compound; space group; case; observed; functional; remark; result
NpPd2Si2; #139; -; -; AM05; not the ground state; "DOS near EF (about ±0.2 eV) 2.086 states/eV per atom; spin polarisation in the vicinity of the Fermi level 66.65 %; largest single-site spin moment (m_max) 3.501 Bohr magnetons"
HfPd; P4/nmm; -; -; r2SCAN; -; "elastic stiffness constant C13 115.4 GPa; elastic stiffness constant C33 207.6 GPa; elastic stiffness constant C44 74.20 GPa; Poisson's ratio (Voigt–Reuss–Hill average) 0.325; longitudinal sound velocity vl (polycrystalline) 4.108 km/s; shear sound speed (polycrystalline) 2.094 km/s"
GeCl2Br2; #15; at 4.5 gigapascals; -; rev-vdW-DF2; -; cell volume per atom 24.3 Å³ per atom
1T-PdSe2; -; -; PdSe2 (Pbca): volume = 21.20 Å³/atom (diffraction); HSE12s; -; cell volume per atom 20.2 Å³ per atom
Li2Al2SeTe3; C2; -; -; SG4; -; cell volume per atom 27.6 Å³ per atom
Sc2PdSb3; #115; -0.75% (001) biaxial strain; -; r2SCAN; -; cell volume per atom 22.6 Å³ per atom
Ag2CdSiS2Se2; #5; -; -; r2SCAN+D3(BJ); -; hole conductivity effective mass (directional harmonic mean) 1.044 mₑ
Mg2FeH6; #225; -; -; SCAN; -; calculated direct band gap 2.738 eV